Simulation summary

At the r2SCAN level, the (11-23) surface of Zr2Fe3Ge (P63/mmc) shows a surface energy of 2.27 J m-2. According to r²SCAN+rVV10, a (211)-oriented antiperovskite Ba3SnO surface has an E_vac − EF of 2.15 eV. According to r2SCAN, gallium tantalate (C2/m) has a volume of 12.4 Å3/atom. According to r2SCAN, a (10-10)-oriented La9Al5S21 surface (P63) has a surface energy of 0.73 J m-2. According to HSE06+MBD-FI (on r²SCAN+rVV10's structures, with its gain from restacking), TiGeTe4 (P2/m) (scheme: MBD-FI, parts: layers) has a HSE06 exfoliation energy per unit area with many-body dispersion (MBD-FI) of 17.73 meV/Å^2. According to r2SCAN, a (100)-oriented AcIr2Zn4 surface (P42/mnm) (remark: on (100), next to Ir) has an adsorption energy ΔE_ads of H2 dissociated into neighboring fragments, calculated with r2SCAN of -0.81 eV. According to r²SCAN+rVV10, a neutral I vacancy in InSn2I5 (I4/mcm) (I-rich) has a formation enthalpy of 1.73 eV. At the r²SCAN+rVV10 level, strontium zinc oxide (Pnma) shows a hole polaron level depth (ε_pol − E_VBM) of 0.65 eV and a STH binding energy of 0.21 eV. At the r2SCAN level, a (001)-oriented YSc2SbTe3 surface (P21/m) shows a r2SCAN E_ads(H2O, molecular) of -0.92 eV. At the r²SCAN+rVV10 level, CaZrBi (P4/nmm) shows a theoretical density of 6.84 g/cm³, an energy relative to competing phases of 10 meV per atom, an E_coh of 4.31 eV atom⁻¹ and a density of states at the Fermi energy of 0.27 per eV per atom. At the optB86b-vdW level, GeSiSe3 (C2/m) shows a theoretical density of 4.51 g/cm³ and an energy relative to competing phases of 49 meV per atom. At the r²SCAN+rVV10 level, InGa2As3 (Cc) shows a theoretical density of 5.46 g/cm³, an energy relative to competing phases of 11 meV per atom and an E_coh of 3.38 eV atom⁻¹. According to r2SCAN, a (10-14)-oriented corundum-type thallic oxide surface has a surface energy of 0.85 J m-2. According to HSE06+D3, bismuth(III) selenide (R-3m) has a computed E_gap of 0.58 eV. In experiments on it, the band gap is 0.22 eV (rhombohedral tetradymite, 10 K, luminescence). According to r2SCAN, a (210)-oriented NiPdTe surface (Pnma) (remark: on (210), S next to Ni, H to Ni and Pd) has a r²SCAN barrier height ΔE‡ for dissociating adsorbed H2S of 0.43 eV and a H2S dissociation TS energy (r2SCAN) of -0.018 eV. According to r2SCAN, TaIr3Al2 (P4/mmm) has a volume of 14.2 Å3/atom. At the r2SCAN level, TaIr2Zn (I4/mmm) shows a volume of 14.8 Å3/atom. At the r²SCAN+rVV10 level, LiMn(CO3)2 (P-1) shows a magnetic moment of 0.00 μB/atom. According to r2SCAN, a (10-14)-oriented Mg4Nb2O9 surface (P-3c1) has a surface energy of 1.29 J m-2. At the r2SCAN level, Y3ScO6 (R-3) shows a B0 of 156 GPa. According to PBEsol, Y5Ni2 (C2/c) has a magnetic moment of 0.00 μB/atom. At the r2SCAN level, Pd4Cu5Sb (P-1) shows a surface energy for the energetically favored orientation and termination of 1.10 J m-2 and a work function Φ for the most stable facet and termination of 4.72 eV. At the r²SCAN+rVV10 level, Sr2Zn3As2O2 (I4/mmm) shows an enthalpy of formation of -1.52 eV atom⁻¹. According to HSE06, as a correction to r²SCAN+rVV10, a (130)-oriented NaYHgS3 surface (Cmcm) (remark: the crystal distorts in a learned potential) has a HSE06-calculated ionization energy (IE) of 5.59 eV and a HSE06 electron affinity of 3.11 eV. According to r²SCAN+rVV10, the (310) surface of A15 Mo3Os (Pm-3n) has a surface energy of 3.56 J m-2. At the r2SCAN level, Ag2CuSbTe4 (I-4) shows a B0 of 45 GPa. At the r2SCAN level, Ba2Pt3Ga5 (Ibam) shows a volume of 21.1 Å3/atom. According to r²SCAN+rVV10, a (10-10)-oriented NiAs-type zirconium monotelluride surface (P63/mmc) has a surface energy of 1.05 J m-2. At the r2SCAN level, La4ZrN4 (C2/m) shows a B0 of 71 GPa. According to r2SCAN, 2-MnP4 (P-1) has a B0 of 145 GPa. According to r2SCAN, ordered V3Ge0.5Si0.5 (Pm-3) has a B0 of 201 GPa. At the r2SCAN level, Cu5Si2 (Cmcm) shows a volume of 12.5 Å3/atom.